DFT results

In5GaSe6, sheet by LAK (remark: doubtful) => valence band maximum below the vacuum level 6.20 eV
trigonal Cs3Bi2Br9 by SevenNet-l3i5 (machine-learned potential) => volume per atom 42.4 Å³ per atom [expt.: volume = 38.79 Å³/atom (diffraction)]
CdZnSe2 (P3m1), neutral Se vacancy (next to 4 Cd), 32-atom cell, from the pure elements by PET-OMat-S (machine-learned potential) => formation enthalpy 2.46 eV
B2AlN3 (I-4m2), (100) surface, 8.2 Å film by PBE => valence band maximum below the vacuum level 5.42 eV
Ga2TeSe (P-6m2), Si_Ga center (next to 1 Ga and 3 Te), 1 in 16 by PBEsol+D3(BJ) => calculated highest occupied to lowest unoccupied eigenvalue gap 0.000 eV
BiSbTe3 (Cm) by MACE-MPA-0 (machine-learned potential) (remark: doubtful: it includes the strain energy of another functional's geometry) => E_form -0.21 eV per atom
PtNiGeSi (P4mm), (110) surface, 7.0 Å film by PBEsol => surface formation energy 0.91 J/m²
α-W by r2SCAN => bulk modulus B_0 323 GPa [expt.: bulk modulus = 311 GPa (bcc)]
TaW3CN3 (P4mm) by LDA => volume per atom 10.2 Å³ per atom
ZrMo3Se3Te5 (Pm), 2D sheet, 1 layer by r2SCAN+rVV10 => density of electronic states g(E) within roughly 0.2 eV on either side of the Fermi level 0.454 states/eV per atom
monteponite (CdO), Va_Cd (q = 0) center, 32-atom cell, Cd-rich by LDA (remark: doubtful: it includes the strain energy of another functional's geometry) => formation enthalpy 4.63 eV
shandite-type Co3Pb2S2 by LDA => density of electronic states g(E) within roughly 0.4 eV on either side of the Fermi level 0.888 states/eV per atom, largest local magnetic moment (spin contribution) 0.000 Bohr magnetons, DOS spin polarization near E_F 5.15 %
TiVO4 (Cmmm), (010) surface, 9.8 Å film by PBEsol => surface formation energy 0.53 J/m²
CoFe (P21/m), (010)-oriented surface, 16.0 Å film by PW91 => net magnetic moment μ 2.19 Bohr magnetons per atom
ScCoTe (F-43m) by PBE => E_form -0.79 eV per atom
α-Fe, (111)-oriented surface, 6.5 Å film by PBE => E_vac − E_F 3.95 eV [expt.: work function = 4.81 eV (bcc, single crystal, (111) face, photoemission)]